DFT results

Ag3Si [C2/m] / hybrid DFT (HSE06) / computed band gap 0.00 eV
TaIrGe [F-43m], +1% biaxial strain in the (110) plane / HISS / computed band gap 1.87 eV [measured: unstrained TaIrGe (cubic half-Heusler (LiAlSi-type), F-43m): band gap = 1.64 eV (ceramic, 300 K, UV-vis diffuse reflectance)]
Mg3Ir2Cu [Cmmm] / DFT-PBEsol / computed band gap 0.00 eV
Cd2 Mg1 Se3 [P-3m1, trigonal] / hybrid DFT (HSE06) / computed band gap 1.03 eV
Ag1 Ca1 Te3 Y1 [Cmcm, orthorhombic] / HSE12s+SOC / computed band gap 1.12 eV
P2 Se1 Te1 Zr2 [Imm2, orthorhombic] / rev-vdW-DF2 / computed band gap 0.00 eV
Ge3 O6 Sn1 [R3, rhombohedral] / SCAN0 / computed band gap 4.85 eV
sphalerite (ZnS), uniaxial strain ∥ [110]: +1% / Hartree-Fock / computed band gap 10.23 eV [measured: unstrained ZnS (β, zincblende, F-43m): band gap = 3.84 eV]
Ba3 Bi2 Ca3 H3 Sb1 [R32, rhombohedral], external pressure of 4 GPa / DFT (r2SCAN) / computed band gap 0.90 eV
WOBr3 [C2/m], +2% uniaxial strain along [100], other dimensions held / vdW-DF-cx / computed band gap 0.00 eV
Ba4 O3 Te1 [Pm-3m, cubic] / GW (G₀W₀@r²SCAN) / computed band gap 2.46 eV
Ag1 Pd2 Sn1 [P4/mmm, tetragonal], lattice fixed to that of Au₂AgSn / SCAN / computed band gap 0.00 eV
Al2 Ca1 Ni3 [P6/mmm, hexagonal], external pressure of 2 GPa / vdW-DF3-opt1 / computed band gap 0.00 eV
Be1 P2 Si1 [Pna2₁, orthorhombic] / GLLB-SC / computed band gap 1.99 eV
Ga1 In1 S1 Se1 [P3m1, trigonal], (0001) plane strained biaxially by +0.75% / PBEsol+D3(BJ) / computed band gap 0.43 eV
chalcopyrite CuBSe₂, uniaxial strain ∥ [110]: +1.5% / hybrid DFT (HSE06) / computed band gap 2.36 eV
Cl1 Cs5 I4 [Immm, orthorhombic] / DD-RSH-CAM+SOC / computed band gap 6.37 eV
Hf1 Pt1 S4 [P-3m1, trigonal] / rVV10 / computed band gap 0.62 eV
BeZnI3Br [P1] / SCAN0 / computed band gap 5.13 eV
Be1 Mg1 O4 Zn2 [I-42m, tetragonal] / hybrid DFT (HSE06) / computed band gap 3.96 eV
Ge1 S5 Se1 Sn2 [P3m1, trigonal] / hybrid DFT (HSE06) / computed band gap 0.71 eV
Ba2WO5 [Pnma], +2% uniaxial strain along [001] / hybrid DFT (HSE06) / computed band gap 4.26 eV [measured: unstrained Ba2WO5 (Pnma): band gap = 3.9 eV (powder, UV-vis diffuse reflectance)]
Ba1 Ga4 Sr1 [P6/mmm, hexagonal] / rMS-RPBEl / computed band gap 0.00 eV
3C-GaP / HISS / computed band gap 2.55 eV [measured: band gap = 2.26 eV (300 K)]